DFT results

Formula	Space group	System	Method	Remark	Computed electronic band gap [eV]	experiment
orthorhombic AgAlSeS	I2<sub>1</sub>2<sub>1</sub>2<sub>1</sub>	-3% biaxial strain in the (001) plane, other dimensions held	HSE06 hybrid DFT	-	2.93	-
zinc-blende ZnS	F-43m	+1.5% biaxial strain in the (110) plane	GW (G0W0@PBE)	-	3.20	unstrained ZnS (sphalerite, F-43m): band gap 3.6 eV
monoclinic In<sub>3</sub>Ga<sub>3</sub>As<sub>5</sub>Sb	Pm	+1.5% shear strain between [001] and [010]	r2SCAN meta-GGA	-	0.00	-
orthorhombic Cr-Fe compound CrFe<sub>2</sub>	Fmmm	+1% biaxial strain in the (001) plane	DFT (PBEsol)	-	0.00	-
alpha-lead fluoride	Pnma	-0.5% biaxial strain in the (010) plane	HSE06@PBE	-	5.49	unstrained PbF2 (Fm-3m): band gap 5.84 eV (298 K, reflectance)
titanium dioxide-II	-	-	RPBE	-	2.65	TiO2 (Pbcn): band gap 3.18 eV (powder, nanostructure, valence-loss EELS and UV-VIS diffuse reflectance)
cesium-I	-	-	vdW-DF	-	0.00	band gap 0 eV (bcc, a metal, no gap)
trigonal aluminum sulfide	P-3m1	-	GW (G0W0@PBE)	-	2.05	Al2S3 (wurtzite): band gap 4.1 eV (298 K)
orthorhombic aluminum gallium nitride AlGa<sub>2</sub>N<sub>3</sub>	Imm2	+1.5% biaxial strain in the (001) plane	PBE+D3(BJ)	-	2.36	AlGa2N3 (alloy, P63mc): band gap 4.09 eV (film, photoluminescence peak)
tetragonal platinum selenide PtSe	P4<sub>2</sub>/m	-	vdW-DF-cx	doubtful: the gap is so narrow that the bands may be crossed or inverted	0.12	-
rhombohedral HTaO<sub>3</sub>	R-3c	-	DFT (PBE)	-	2.42	HTaO3 (phase not stated): optical gap 4.7 eV (powder, described as N-doped, UV-vis diffuse reflectance)
monoclinic Pt<sub>2</sub>Ni<sub>2</sub>GeSi<sub>3</sub>	Pm	+1.5% uniaxial strain along [010], other dimensions held	r2SCAN meta-GGA	-	0.00	-
monoclinic Ag-Cu-Ni-Sn compound AgCu<sub>4</sub>NiSn<sub>2</sub>	Pm	+1.6% biaxial strain in the (010) plane	r2SCAN meta-GGA	-	0.00	-
LaScAl2O6	R32	-	GW (G0W0@PBE)	-	5.98	-
orthorhombic Ta-Ti-W compound TaTiW<sub>2</sub>	Pmmm	-	WC	-	0.00	-
rhombohedral sodium hydroxide	R3m	+0.75% shear strain between [0001] and [11-20]	HSEsol	-	5.16	-
trigonal ordered In<sub>0.5</sub>Al<sub>0.5</sub>N	P3m1	+1.5% uniaxial strain along [0001], other dimensions held	GW (G0W0@PBE)	-	1.61	In0.5Al0.5N (alloy, wurtzite, P63mc): optical gap 2.56 eV (film, sputtered on sapphire, degenerate n-type 10^20-10^21 cm-3, Burstein-Moss shifted)
B2 RhAl	Pm-3m	-	vdW-DF-C09	-	0.00	-
orthorhombic potassium scandium tin oxide KScSn<sub>2</sub>O<sub>6</sub>	Amm2	-	DFT-LDA	-	0.58	-
Ga3P2As	P3m1	-	GW (G0W0@LDA)	-	1.69	-
trigonal lead beryllium sulfide PbBeS<sub>2</sub>	P3m1	-	HSEsol	-	0.84	-
tetragonal CaBiS<sub>2</sub>F	P4/nmm	-	HSE06@PBE	-	1.16	-
niobium	-	at 3 GPa	WC	-	0.00	Nb (Im-3m) at ambient pressure: band gap 0 eV (a metal, no gap)
monoclinic In<sub>2</sub>GeSiO<sub>7</sub>	Cm	-3% biaxial strain in the (001) plane	DFT (PBEsol)	-	2.52	-